Simulation summary

formula & symmetry & system & functional & remark & κ_L,c(300 K) [W/(m K)] & lab value \\
\hline
GaBAs2 & P-4m2 & P = 6 GPa & DFT-r2SCAN & doubtful: two programs disagree under PBEsol & 60.35 & - \\
scandium indium aluminum nitride (ScInAlN3) & P-3m1 & - & DFT-PBEsol & doubtful & 6.178 & - \\
mercury zinc selenide (HgZnSe2) & P63mc & - & DFT-PBEsol & doubtful & 1.227 & - \\
HfGeO4 (hafnium germanate) & I-4m2 & - & DFT-r2SCAN & doubtful: two programs disagree under PBEsol & 10.46 & - \\
Sc2InYN4 & R3m & - & DFT-PBEsol & doubtful & 5.464 & - \\
rubidium sodium oxide (RbNaO) & R-3m & - & DFT-r2SCAN & doubtful: two programs disagree under PBEsol & 0.405 & - \\
indium gallium aluminum nitride (InGa2Al3N6) & P3m1 & - & DFT-PBEsol & doubtful & 40.03 & - \\
Mg2STe & P3m1 & P = 2 GPa & DFT-r2SCAN & doubtful: two programs disagree under PBEsol & 9.756 & - \\
2H-WS2 & P63/mmc & - & r²SCAN+D3(BJ) & doubtful: two programs disagree under rVV10 & 3.515 & thermal conductivity = 2.9 W/(m K) (along c, 295 K, frequency-domain thermoreflectance) \\
TlBiTe2 (thallium bismuth ditelluride) & R3m & - & DFT-r2SCAN & doubtful & 0.473 & - \\
AgCu2AsSe4 & I-42m & - & DFT-r2SCAN & doubtful & 1.019 & - \\
Zn5S2Se3 & R3m & - & DFT-PBEsol & doubtful & 11.08 & - \\
Ga3AlSb4 & P-4m2 & - & DFT-r2SCAN & doubtful: two programs disagree under PBEsol & 35.85 & - \\
1T-zirconium disulphide & - & - & r²SCAN+D3(BJ) & doubtful & 3.707 & thermal conductivity = 2.22 W/(m K) \\
hexagonal LiO & P63/mmc & -1% uniaxial strain along [11-20] & DFT-PBEsol & doubtful & 5.095 & - \\
Al7P4Sb3 & R3m & - & DFT-r2SCAN & doubtful & 12.46 & - \\
cesium beryllium phosphide (CsBeP) & P63/mmc & - & DFT-PBEsol & doubtful: two programs disagree under PBEsol & 4.912 & - \\
Li2Be2PAs & P4mm & - & DFT-PBEsol & doubtful & 4.485 & - \\
anatase (titanium(IV) oxide) & - & - & DFT-PBEsol & doubtful: two programs disagree under PBEsol & 6.272 & TiO2 (I41/amd): thermal conductivity = 4.3 W/(m K) (film, 345 nm, along c, 295 K, time-domain thermoreflectance) \\
CdZnSe2 & P63mc & - & DFT-PBEsol & doubtful & 4.710 & - \\
magnesium thallium selenide (MgTl2Se4) & P-42m & - & DFT-r2SCAN & doubtful: two programs disagree under PBEsol & 2.329 & - \\
cadmium mercury telluride (CdHgTe2) & P-4m2 & (1+1) SL & DFT-r2SCAN & doubtful & 1.198 & - \\
Ga2AlBAs4 & R3m & - & DFT-PBEsol & doubtful & 15.52 & - \\
AlBN2 & R3m & - & DFT-PBEsol & doubtful & 39.70 & - \\